Simulation summary

GdHoH2I4 (P-6m2, no. 187) / r2SCAN+rVV10 / volume per atom: 26.5 Å3/atom
B8O (P21/m, no. 11) / DFT (r2SCAN) / volume per atom: 7.4 Å3/atom
Yb8Ge3Sb5 (I4/mmm) / r2SCAN+rVV10 / volume per atom: 26.4 Å3/atom [experiment: volume = 26.93 Å³/atom (293 K, diffraction)]
PtHg4 (Im-3m, no. 229) / DFT (r2SCAN) / volume per atom: 24.8 Å3/atom [experiment: volume = 23.67 Å³/atom (diffraction)]